Calculated properties

r²SCAN predicts that B19 Mg0.5Cd0.5 has a bulk resistivity at room temperature of 6.5 uOhm cm. PBEsol gives tetragonal ErNi4P2 (space group P42/mnm) a bulk resistivity at room temperature of 40.0 uOhm cm. r²SCAN gives orthorhombic Li4CaGa (space group Imma) (remark: relaxed again into space group Imma) a bulk resistivity at room temperature of 33.6 uOhm cm. r²SCAN gives tetragonal ThSbSe (space group P4/nmm) a bulk resistivity at room temperature of 20.1 uOhm cm. r²SCAN predicts that B2 PdBe has a bulk resistivity at room temperature of 10.1 uOhm cm. PBEsol gives Nb3GaC2 (space group P63/mmc) a bulk resistivity at room temperature of 47.1 uOhm cm. r²SCAN gives monoclinic Tb2PtCu (space group P21/m) a bulk resistivity at room temperature of 26.3 uOhm cm. r²SCAN gives hexagonal LaRhSn (space group P-62m) a bulk resistivity at room temperature of 116.0 uOhm cm. r²SCAN gives monoclinic Sr3Mg7Ga4 (space group C2/m) a bulk resistivity at room temperature of 37.9 uOhm cm. r²SCAN gives orthorhombic Ti3WMo2B4 (space group Amm2) a bulk resistivity at room temperature of 16.4 uOhm cm. r²SCAN predicts that orthorhombic Nd2Pt4Al3 (space group Cmce) has a bulk resistivity at room temperature of 80.7 uOhm cm. r²SCAN gives Au3In2Ga (space group Cmcm) a bulk resistivity at room temperature of 16.5 uOhm cm. r²SCAN predicts that orthorhombic BaAg2Zn3 (space group Cmcm) has a bulk resistivity at room temperature of 37.1 uOhm cm. r²SCAN predicts that hexagonal Ti10Si3As3 (space group P-62m) has a bulk resistivity at room temperature of 73.1 uOhm cm. In the lab, TiTe2 (P-3m1) shows a resistivity of 439 μΩ cm (single crystal, 295 K). r²SCAN gives 1T-TiTe2 (space group P-3m1) (remark: relaxed again to a volume 9% larger than its try's) a bulk resistivity at room temperature of 88.0 uOhm cm. r²SCAN gives trigonal Th2AsN2 (space group P-3m1) a bulk resistivity at room temperature of 227.5 uOhm cm. r²SCAN predicts that cubic Pr12Ni6Ge (space group Im-3) has a bulk resistivity at room temperature of 248.8 uOhm cm. PBEsol predicts that anti-CdI2-type Ti2O (space group P-3m1) has a bulk resistivity at room temperature of 22.6 uOhm cm. PBEsol gives hexagonal CaCu5 (space group P6/mmm) a bulk resistivity at room temperature of 5.3 uOhm cm. PBEsol predicts that tetragonal Nb3P (space group I-4) has a bulk resistivity at room temperature of 243.5 uOhm cm. r²SCAN predicts that orthorhombic LiSc2O3 (space group Cmmm) has a bulk resistivity at room temperature of 23.5 uOhm cm. Measurements on ThC2 (C2/c) find a resistivity of 30 μΩ cm (298 K). r²SCAN gives α-ThC2 a bulk resistivity at room temperature of 10.9 uOhm cm. r²SCAN predicts that NiPd3Si4 (space group P21/m) has a bulk resistivity at room temperature of 16.7 uOhm cm. r²SCAN gives orthorhombic HoPtGe (space group Pnma) a bulk resistivity at room temperature of 34.1 uOhm cm. Experiment gives TiO (phase not stated) a resistivity of 170 μΩ cm. PBEsol gives epsilon-TiO a bulk resistivity at room temperature of 23.7 uOhm cm. r²SCAN gives HfZrN2 (space group R-3m) a bulk resistivity at room temperature of 18.8 uOhm cm. r²SCAN gives WMo (space group Cmmm) a bulk resistivity at room temperature of 5.3 uOhm cm. r²SCAN gives tetragonal Pd4Sn (space group I4/m) a bulk resistivity at room temperature of 5.5 uOhm cm. r²SCAN gives orthorhombic SmPtGe (space group Pnma) a bulk resistivity at room temperature of 50.9 uOhm cm. PBEsol predicts that Sc3SnB (space group Pm-3m) has a bulk resistivity at room temperature of 57.6 uOhm cm. Experimentally, Mg (P63/mmc) has a resistivity of 4.35 μΩ cm (hcp, 293 K, given as conductivity). r²SCAN gives alpha-Mg a bulk resistivity at room temperature of 4.2 uOhm cm. r²SCAN predicts that orthorhombic IrCuAl2 (space group Cmme) has a bulk resistivity at room temperature of 25.0 uOhm cm.